[r2SCAN meta-GGA] Ba2Zn2SnGe [P-6m2]: V/N = 29.7 Å³ per atom
[r2SCAN shifted to the HSE06 gap] AgZnRhF6 [P-31c]: refractive index in the long-wavelength limit = 1.68, electronic dielectric constant = 2.81, real part of the complex refractive index at 589 nm = 1.71, optical birefringence (λ → ∞) = 0.024, double refraction for 589 nm light = 0.021, constringence = 23
[r2SCAN+U] Fe2Te4O11 [P21/c]: V/N = 14.5 Å³ per atom [experiment: volume = 14.27 Å³/atom (diffraction)]
[r2SCAN+rVV10] C14H19ClO [P21/m]: calculated direct band gap = 3.28 eV
[r2SCAN+rVV10] Zn2SnSb3 [Cc]: centre of gravity of the occupied Sb 5s states with respect to the Fermi energy = -8.98 eV, 5p orbital population per Sb atom (occupied states) = 3.9, centre of gravity of the occupied Sb 5p states with respect to the Fermi energy = -2.19 eV
[r2SCAN meta-GGA] CeNbO4I [C2/m]: Ce local moment = 0.40 μ_B
[r2SCAN meta-GGA] Sr3Ir4Al4 [I-43m]: 11 component of the elastic stiffness tensor in Voigt notation = 162 GPa, 12 component of the elastic stiffness tensor in Voigt notation = 74.2 GPa, 44 component of the elastic stiffness tensor in Voigt notation = 42.9 GPa
[r2SCAN meta-GGA] Sc3Mn2Co7 [R-3m]: DOS at EF = 0.78 per eV per atom